Computed values

[GGA-PBE] ZnCdMg2O4 (space group No. 156), +2.4% isotropic strain within the (11-20) plane (remark: doubtful): static dielectric constant = 9.1
[SevenNet-0 (machine-learned potential)] wurtzite AlSb (space group No. 186), wurtzite input cell: volume = 30.3 Å³/atom [lab value: AlSb (F-43m): volume = 28.86 Å³/atom (diffraction)]
[GGA-PBE] CoRh2CuAl8 (space group Cmmm), on the lattice of TiRh2CuAl8: density of states within about 0.4 eV of the Fermi level = 0.422 states/eV per atom
[r²SCAN] PdCs2F6 (space group No. 225), +2% strain along the [111] axis, no transverse cell relaxation: mean distance to the nearest neighbour = 2.208 Å, shortest distance from Pd to its first shell of neighbours = 1.925 Å, longest distance from Pd to its first shell of neighbours = 1.925 Å
[DFT-LDA] Al2PAs (space group No. 156), 1.5 GPa: volume = 20.8 Å³/atom
[DFT-LDA] Al2SbAs (space group No. 115): elastic constant C13 = 49.13 GPa, elastic constant C33 = 96.85 GPa, elastic constant C44 = 44.61 GPa, Poisson's ratio (Hill average) = 0.272, Vickers hardness (empirical estimate) = 5.278 GPa, longitudinal speed of sound in a polycrystal = 5.208 km/s
[GGA-PBEsol] ZnGeN2 (space group No. 46): formation energy = 0.13 eV/atom
[GGA-PBEsol] beta′-AgMg: density of states within about 0.2 eV of the Fermi level = 0.280 states/eV per atom, mean Fermi velocity = 12.71 10⁵ m/s, shear modulus (Hill average) = 31.59 GPa, Young's modulus (Hill average) = 82.73 GPa, elastic constant C11 = 90.13 GPa, elastic constant C12 = 63.58 GPa [lab value: C11 = 85 GPa, C12 = 56 GPa (B2, single crystal, 298 K)]
[DFT-LDA] TiMg2SiO6 (space group No. 146), (10-10) biaxial strain, ε∥ = +1.6%, ε⊥ = 0: hole mass (harmonic mean over directions) = 1.592 m_e
[r²SCAN] Cu6STe5 (space group No. 25), (001) biaxial strain, ε∥ = +1.5%, ε⊥ = 0: theoretical band gap = 0.00 eV
[GGA-PBEsol] ReMoS4, two-dimensional crystal, with the lattice vectors of MoReSe4: work function = 4.43 eV
[GGA-PBE] Ge3Si3N8 (space group No. 146), +0.5% isotropic strain within the (0001) plane: energy relative to the unstrained cell = 0.789 meV/atom, mean in-plane stress, positive in tension = 2.449 GPa